{"formula": "monoclinic RbKAgAs", "sg": "P2_1/m, no. 11", "xc": "HSE06", "cell volume per atom [Å3/atom]": 32.1}
{"formula": "hexagonal MgAgSb", "sg": "P6_3mc, no. 186", "xc": "r2SCAN", "theoretical band gap E_g [eV]": 0.00, "observed": "MgAgSb (I-4c2): band gap = 0.16 eV (estimate from experiment)"}
{"formula": "tetragonal Ba2Sr2Zn", "sg": "P4/mmm, no. 123", "xc": "PBEsol", "remark": "without LO-TO splitting", "highest phonon wavenumber at q = 0 (without LO–TO splitting) [cm^-1]": 145}
{"formula": "tetragonal La4Pb3SiO4", "sg": "I4mm, no. 107", "xc": "r2SCAN", "theoretical band gap E_g [eV]": 0.00}
{"formula": "monoclinic Ag2CdSiSe2Te2", "sg": "C2, no. 5", "xc": "SevenNet-0+D3(BJ) (machine-learned potential)", "E_f [eV per atom]": -0.21}
{"formula": "TaTiSn2C4", "sg": "P3m1", "xc": "LDA", "E_f [eV per atom]": 0.46}
{"formula": "tetragonal BaCuZnGa2", "sg": "I-4m2, no. 119", "xc": "LDA", "cell volume per atom [Å3/atom]": 19.9}
{"formula": "cubic Mo3Ir", "sg": "Pm-3n, no. 223", "xc": "vdW-DF-C09", "density of electronic states g(E) within roughly 0.4 eV on either side of the Fermi level [states/eV per atom]": 1.117}
{"formula": "double perovskite Ba2ScTaO6", "sg": "Fm-3m", "xc": "HSE06+BSE", "binding energy of the first direct exciton [eV]": 0.606, "index of refraction n at a wavelength of 589 nm accounting for electron-hole attraction": 2.204}
{"formula": "tetragonal MgAl2Se4", "sg": "I-42m, no. 121", "case": "+3% biaxial (001) strain at constant perpendicular cell length", "xc": "LDA", "minimum optical phonon frequency ω_min at the Γ point (imaginary modes negative) [cm^-1]": 89.43, "mean high-frequency relative permittivity": 5.732, "long-wavelength refractive index n_∞ averaged over polarisation directions": 2.394, "Δn (n_e − n_o)": -0.091}
{"formula": "rhombohedral SrGa2P2", "sg": "R-3m, no. 166", "xc": "PBEsol", "cell volume per atom [Å3/atom]": 21.9}
{"formula": "HgZn4Te5", "sg": "R3m", "xc": "PET-OMat-S (machine-learned potential)", "remark": "without LO-TO splitting", "highest phonon wavenumber at q = 0 (without LO–TO splitting) [cm^-1]": 184}
{"formula": "VNi2Al", "sg": "Fm-3m", "xc": "LDA", "density of electronic states g(E) within roughly 0.2 eV on either side of the Fermi level [states/eV per atom]": 0.965, "average band velocity magnitude at E_F [10⁵ m/s]": 2.284}
{"formula": "rhombohedral SrCaPt3Zn", "sg": "R3m, no. 160", "case": "uniaxial strain ε = -1.5% along [1-100]", "xc": "r2SCAN", "remark": "without LO-TO splitting", "highest phonon wavenumber at q = 0 (without LO–TO splitting) [cm^-1]": 219}
{"formula": "trigonal V6CO2", "sg": "P-31m, no. 162", "case": "constrained to the Ti6CO2 lattice", "xc": "MS1", "theoretical band gap E_g [eV]": 0.00}
{"formula": "Ti6SnTe2", "sg": "P-62m", "xc": "PBEsol+SOC", "theoretical band gap E_g [eV]": 0.00}
{"formula": "Hf5FeS6", "sg": "P-31m", "xc": "optPBE-vdW", "remark": "not the ground state", "magnetic moment per atom [μB per atom]": 0.31}
{"formula": "Zr2VC3", "sg": "Immm", "xc": "PBEsol", "cell volume per atom [Å3/atom]": 11.4}
{"formula": "orthorhombic La3In2", "sg": "Immm, no. 71", "xc": "r2SCAN", "density of electronic states g(E) within roughly 0.2 eV on either side of the Fermi level [states/eV per atom]": 0.776}
{"formula": "monoclinic Sr2Hf3O8", "sg": "C2/m, no. 12", "case": "under an applied pressure of 3 GPa", "xc": "r2SCAN", "minimum optical phonon frequency ω_min at the Γ point (imaginary modes negative) [cm^-1]": 88.30, "mean high-frequency relative permittivity": 3.561, "long-wavelength refractive index n_∞ averaged over polarisation directions": 1.887}
{"formula": "tetragonal SrCdF4", "sg": "I4_1/a, no. 88", "xc": "PBEsol", "E_f [eV per atom]": -3.04}
{"formula": "trigonal Cd2Hg2SSe3", "sg": "P3m1, no. 156", "xc": "LDA", "C44 [GPa]": 13.20, "ν_VRH": 0.381, "v_L (polycrystal) [km/s]": 3.387, "S-wave velocity of the polycrystalline material [km/s]": 1.484, "Debye temperature from elastic constants [K]": 167.1}
{"formula": "hexagonal LiSnAs", "sg": "P6_3mc, no. 186", "xc": "PBEsol+D3(BJ)", "cell volume per atom [Å3/atom]": 20.2}
{"formula": "MgHg4STe4", "sg": "I-4m2", "case": "+0.75% biaxial strain in the (001) plane", "xc": "r2SCAN", "strain energy [meV atom⁻¹]": 0.440, "average in-plane normal stress (+ tensile, − compressive) [GPa]": 0.282}
{"formula": "orthorhombic Tl4O4Cl2IBr", "sg": "Fmm2, no. 42", "xc": "LDA", "E_f [eV per atom]": -0.84}
{"formula": "orthorhombic Hg5S2Se2Te", "sg": "Imm2, no. 44", "xc": "r2SCAN", "E_f [eV per atom]": -0.22}
{"formula": "hexagonal Ti4AsN2S", "sg": "P-6m2, no. 187", "xc": "HSE12s", "density of electronic states g(E) within roughly 0.2 eV on either side of the Fermi level [states/eV per atom]": 0.241}
{"formula": "trigonal HgMg3STe3", "sg": "P3m1, no. 156", "xc": "PBEsol", "theoretical band gap E_g [eV]": 0.60}
{"formula": "monoclinic V2TaCrNb2C6", "sg": "C2, no. 5", "xc": "r2SCAN", "remark": "not the ground state; doubtful", "theoretical band gap E_g [eV]": 0.00}
{"formula": "orthorhombic TiHfMoC3", "sg": "Imm2, no. 44", "xc": "HSE06", "E_f [eV per atom]": -0.66}
{"formula": "orthorhombic HfZr2TiN4", "sg": "Pmm2, no. 25", "xc": "PBEsol", "remark": "without LO-TO splitting", "highest phonon wavenumber at q = 0 (without LO–TO splitting) [cm^-1]": 683}
{"formula": "tetragonal Sc2AlN3", "sg": "I4/mmm, no. 139", "case": "under an applied pressure of 1.5 GPa", "xc": "PET-MAD-S 1.6+D3(BJ) (machine-learned potential)", "cell volume per atom [Å3/atom]": 10.2}